HSE06+D3 gives Sb2AsS2 (C2/m) (+0.75% biaxial strain in the (001) plane) a calculated smallest direct gap of 0.788 eV, an energy relative to the unstrained structure of 0.571 meV/atom and an average in-plane normal stress (+ tensile, − compressive) of 0.552 GPa.
r2SCAN+D3(BJ)-ATM gives C₂₈H₂₂O₂S₄ (P2₁/c) (P = 1 GPa) a calculated smallest direct gap of 1.363 eV.
DFT-LDA gives C₁₀H₆Ga₂F₄N₄ (C2/m) a calculated smallest direct gap of 3.789 eV.
GW (G0W0 from r2SCAN) gives barium titanium oxide (BaTi₂O₅) (Pnma) ((100) in-plane biaxial strain of -0.75%) a calculated smallest direct gap of 5.055 eV.
TASK gives InGa₃PSb₃ (Amm2) ((100) in-plane biaxial strain of +3%) a calculated smallest direct gap of 0.177 eV.
vdW-DF-C09 predicts that PdPbS₂Te (C2/m) has a calculated smallest direct gap of 0.492 eV.
HSE06+D3 predicts that COSe (R3m) (+4.5% biaxial strain in the (10-10) plane) has a calculated smallest direct gap of 5.587 eV, an energy relative to the unstrained structure of 2.468 meV/atom and an average in-plane normal stress (+ tensile, − compressive) of 0.375 GPa.
DFT (r2SCAN) gives double perovskite Ba₂ZnMoO₆ a calculated smallest direct gap of 2.699 eV.
PBE0 predicts that CaSbO3 (R-3) (+3% shear strain between [11-20] and [0001]) has a calculated smallest direct gap of 3.731 eV and an optical transition energy (median) of 8.451 eV.
r2SCAN+D3(BJ) gives C4H10N2O2 (Pnma) (+1.6% biaxial strain in the (100) plane) a calculated smallest direct gap of 4.785 eV.
DSH gives barium nickel oxide (BaNiO₃) (P6₃mc) (ε_biax = +2.25% in the (0001) plane, all other strains zero) a calculated smallest direct gap of 4.126 eV.
DFT-LDA predicts that stannite-type Cu₂CdSiTe₄ has a calculated smallest direct gap of 0.278 eV.
hybrid DFT (HSE06) predicts that Ga₂Al₂NP₃ (P3m1) has a calculated smallest direct gap of 0.921 eV.
DFT (r2SCAN) gives chalcopyrite MgSiP₂ a calculated smallest direct gap of 1.617 eV. Experiment gives MgSiP2 (I-42d) a band gap of 2.34 eV (chalcopyrite, UV-vis-NIR transmittance).
hybrid DFT (HSE06) predicts that magnesium mercury zinc sulfide (MgHg₂Zn₂S₅) (C222₁) has a calculated smallest direct gap of 1.770 eV.
evGW@r2SCAN gives SbGa₃Se₆ (P2₁/m) a calculated smallest direct gap of 1.818 eV.
hybrid DFT (HSE06) gives mercury tungsten oxide (HgWO₄) (I4₁/a) a calculated smallest direct gap of 3.523 eV.
r2SCAN+rVV10 gives gallium bromide (GaBr₂) (C2/m) (P = 6 GPa) a calculated smallest direct gap of 2.914 eV.
HSE06+D3(BJ) predicts that C₅As₄ (R3c) has a calculated smallest direct gap of 2.735 eV and a direction-averaged hole mass mh (harmonic mean) of 0.916 m0.
DFT (PBEsol) gives indium aluminum arsenide (InAl₂As₃) (Imm2) (uniaxially strained by +2% along [001]) a calculated smallest direct gap of 0.934 eV.
GW (G0W0 from HSE06) gives antifluorite Rb2O (Fm-3m) a calculated smallest direct gap of 3.935 eV.
evGW0@r2SCAN gives silver tin chloride (AgSnCl₃) (P1) a calculated smallest direct gap of 5.186 eV.
hybrid DFT (HSE06) gives Sb₄N₆Se (Pnnm) a calculated smallest direct gap of 1.179 eV and a direction-averaged hole mass mh (harmonic mean) of 1.759 m0.
DFT-LDA gives InSe (C2/m) (-2% uniaxial strain along [100]) (remark: doubtful: the k-points may have missed a band edge, or a crossing of bands) a calculated smallest direct gap of 1.221 eV. In the lab, unstrained InSe (hexagonal layered) shows a smallest direct gap of 1.4 eV.
HSE12s gives a free-standing 2D crystal of magnesium chloride (MgCl₂) a calculated smallest direct gap of 7.673 eV and a direction-averaged hole mass mh (harmonic mean) of 0.957 m0.
DFT (r2SCAN) predicts that SrSbVO₅ (P-1) ((100) in-plane biaxial strain of -3%) has a calculated smallest direct gap of 2.392 eV.
HSE12s gives MgScInSiO6 (R3) a calculated smallest direct gap of 5.570 eV.
hybrid DFT (HSE06) gives La₂Zr₂O₇ pyrochlore a calculated smallest direct gap of 5.663 eV.
LAK predicts that bismuth niobium oxide (BiNbO₄) (Cmc2₁) (uniaxially strained by -2% along [100]) has a calculated smallest direct gap of 3.321 eV. Measurements on unstrained BiNbO4 (P-1) find a band gap of 3.36 eV (powder, diffuse reflectance).
rVV10 gives C5H8NO3PSe (P21/c) a calculated smallest direct gap of 1.915 eV.
r2SCANh gives ilmenite-type CuVO₃ (R-3) a calculated smallest direct gap of 1.515 eV and an optical transition energy (median) of 2.502 eV.
HSE06+D3(BJ) predicts that C₃H₉IGe (P2₁/m) has a calculated smallest direct gap of 5.154 eV.